Computed values

ThCr2Si2-type BaNi₂As₂ | r²SCAN | D_calc 6.690 g/cm³ | average nearest-neighbour interatomic distance 2.559 Å | lattice parameter a 4.093 Å | avg. NN distance at the Ni site (4 neighbors) 2.337 Å [observed: a = 4.144, c = 11.656 Å (single crystal, 250 K, single-crystal X-ray diffraction)]
CsLuS₂ (space group R3̄m) | GGA-PBEsol | D_calc 5.779 g/cm³ | average nearest-neighbour interatomic distance 2.870 Å | lattice parameter a 3.951 Å | avg. NN distance at the Lu site (6 neighbors) 2.693 Å [observed: a = 3.98, c = 23.91 Å]